TiPS (space group Immm) by HSE06 => calculated bandgap energy 0.00 eV
Sr₂YMn₂GaO₇ (space group #46) by HSE06 => calculated bandgap energy 2.18 eV
LaUS3 (space group Pnma) by HSE06 => calculated bandgap energy 0.00 eV
CeDyZn₂As₂O₂ (space group #99) by HSE06 (remark: 4f levels left out) => calculated bandgap energy 1.58 eV
RbMnZrSe₃ (space group #63) by HSE06 => calculated bandgap energy 0.00 eV
Ba2Mg6PdZn (space group Fm-3m) by r2SCAN => calculated bandgap energy 0.00 eV
Sr₂ZnMoO₆ (space group #14) by HSE06 => calculated bandgap energy 3.66 eV [expt.: Sr2ZnMoO6 (I4/m): band gap = 2.7 eV (powder, diffuse reflectance)]
Ca₂MgPt₂Ge₃ (space group #8) by r2SCAN => calculated bandgap energy 0.00 eV
CuSeF (space group #12) by HSE06 => calculated bandgap energy 0.26 eV
CuNiAsS2 (space group Cmc21) by HSE06 => calculated bandgap energy 0.00 eV
In6Se7 (space group P21/m) by HSE06 => calculated bandgap energy 0.31 eV [expt.: band gap = 0.34 eV (monoclinic, In6Te7 type, indirect)]
K₂LiLuAs₂ (space group #72) by HSE06 => calculated bandgap energy 1.98 eV